pyrochlore Sn₂Ta₂O₇; SCAN; formation energy: -2.3 eV per atom
tenorite (cupric oxide); r2SCAN+rVV10; volume per atom: 11 Å³/atom; vs expt.: volume = 10.13 Å³/atom (diffraction)
intermetallic CaMg₂Bi₂ (space group No. 164); r2SCAN+D4; lattice parameter along the a axis: 4.737 angstrom; c lattice constant: 7.657 angstrom; vs expt.: a = 4.73, c = 7.68 Å (diffraction)
3C-silicon carbide (space group No. 216); HSE06+D3; Debye temperature: 1199 K; vs expt.: Debye temperature = 1200 K (3C)
delta-NaAsSe₂; r2SCAN+D3; formation energy: -0.7 eV per atom
orthorhombic barium iodide; HSE; lattice parameter along the a axis: 8.931 angstrom; b-axis lattice constant: 5.413 angstrom; c lattice constant: 10.785 angstrom; vs expt.: a = 8.922, b = 5.304, c = 10.695 Å (quoted from Brackett et al., on the paper's own axes)
zinc molybdenum oxide (Zn₂Mo₃O₈) (space group No. 186); vdW-DF2; volume per atom: 12 Å³/atom; vs expt.: volume = 11.00 Å³/atom (18 K, diffraction)
hexagonal titanium diboride; PBE0; volume per atom: 8 Å³/atom; vs expt.: volume = 8.55 Å³/atom (diffraction)